DFT results

## Na2(BH4)Cl (space group P4/nbm)
r²SCAN+rVV10 results
cell volume per atom: 11.8 Å3/atom

## scandium titanium oxide (Sc2TiO5) (space group P1)
hybrid DFT (HSE06) results
calculated direct band gap: 5.14 eV

## trippkeite CuAs2O4
DFT (r2SCAN) results
cell volume per atom: 14.9 Å3/atom
lab value: volume = 14.69 Å³/atom (diffraction)

## H2 Hf3 N4 (space group R-3m)
DFT (r2SCAN) results
shear modulus of elasticity: 68 GPa
Young's modulus of elasticity: 164 GPa